{"compound": "AuCdSb", "space_group": "#216", "system": "under uniaxial strain of -1.2% in the [001] direction", "method": "PBE", "theoretical band gap [eV]": 0.0}
{"compound": "S₃Se₃Sn₂Zr", "system": "nanosheet", "method": "HSEsol", "theoretical band gap [eV]": 1.2}
{"compound": "RuS₂ (ruthenium(IV) sulfide)", "space_group": "#164", "expt.": "RuS2 (laurite, Pa-3): band gap 1.4 eV (approximate value)", "method": "PBE", "theoretical band gap [eV]": 0.0}
{"compound": "ordered ZrTa₀.₅Nb₀.₅N₂", "space_group": "#25", "system": "(001) biaxial strain, ε = +1%", "method": "r²SCAN+rVV10", "theoretical band gap [eV]": 0.0}
{"compound": "TiWO5", "space_group": "I4mm", "method": "PBEsol", "theoretical band gap [eV]": 0.7}
{"compound": "GeHfO₈Zr₂", "space_group": "#82", "system": "(001)-plane biaxial strain: +1%, cell clamped out of plane", "method": "GLLB-SC", "theoretical band gap [eV]": 7.1}
{"compound": "TiPdSi2", "space_group": "Pmc21", "system": "+1% biaxial strain in the (100) plane, other dimensions held", "method": "PBEsol", "theoretical band gap [eV]": 0.0}
{"compound": "tetragonal lithium indate", "expt.": "optical gap 4.0 eV (from a Tauc plot, at an unstated temperature, by diffuse reflectance, on a powder)", "method": "PBE", "theoretical band gap [eV]": 1.8}
{"compound": "AuCu₃O₈", "space_group": "#38", "method": "PBE", "theoretical band gap [eV]": 0.0}
{"compound": "Cr₂N₇Ta₄V", "space_group": "#12", "method": "r2SCAN", "theoretical band gap [eV]": 0.0}
{"compound": "BGaNP", "space_group": "#187", "method": "LDA (VWN)", "theoretical band gap [eV]": 0.2}
{"compound": "NiAs-type baria", "system": "under uniaxial strain of -2.4% in the [1-100] direction", "expt.": "unstrained BaO (rocksalt, Fm-3m): band gap 4.0 eV", "method": "HSE06@PBE", "theoretical band gap [eV]": 3.9}
{"compound": "ordered Hf₀.₇₅Zr₀.₂₅Se₁.₂₅Te₀.₇₅", "space_group": "#6", "system": "(001) biaxial strain, ε = -3%", "method": "r²SCAN+rVV10", "theoretical band gap [eV]": 0.0}
{"compound": "W₂N (ditungsten nitride)", "space_group": "#141", "method": "PBEsol", "theoretical band gap [eV]": 0.0}
{"compound": "LaTaO4", "space_group": "P-4m2", "method": "HSE06", "theoretical band gap [eV]": 3.5}
{"compound": "GeSb₂SeTe₃", "system": "nanosheet, in-plane ε_xx = ε_yy = +4%", "method": "r2SCAN", "theoretical band gap [eV]": 0.4}
{"compound": "Ge₂NbTi", "space_group": "#38", "method": "PBE", "theoretical band gap [eV]": 0.0}
{"compound": "InAl4N5", "space_group": "R-3m", "system": "-2.25% biaxial strain in the (0001) plane, other dimensions held", "expt.": "Al0.8In0.2N (alloy, P63mc): band gap 4.24 eV (film, along c, 300 K, spectroscopic ellipsometry)", "method": "AM05", "theoretical band gap [eV]": 2.8}
{"compound": "LiNbO₃ (lithium metaniobate)", "space_group": "#148", "system": "57% unlike-species pairs, R3 ordering", "expt.": "LiNbO3 (R3c): band gap 4.0 eV (approximate)", "method": "PBEsol", "theoretical band gap [eV]": 3.1}
{"compound": "InSc2N3", "space_group": "P-3m1", "method": "B3LYP", "theoretical band gap [eV]": 2.6}
{"compound": "Ba₂O₆SnTi", "space_group": "#123", "system": "+4.5% shear deformation between [100] and [001]", "method": "PBEsol0", "theoretical band gap [eV]": 4.3}
{"compound": "ordered Hf₀.₅Ti₀.₅S₂", "space_group": "#7", "method": "AM05+U", "theoretical band gap [eV]": 0.4}
{"compound": "ordered Mg₀.₅Zn₀.₅O", "space_group": "#156", "expt.": "Mg0.5Zn0.5O (alloy): band gap 4.5 eV (film)", "method": "PBE0@PBE", "theoretical band gap [eV]": 4.9}
{"compound": "AlN₃ScY", "space_group": "#44", "method": "revPBE", "theoretical band gap [eV]": 0.6}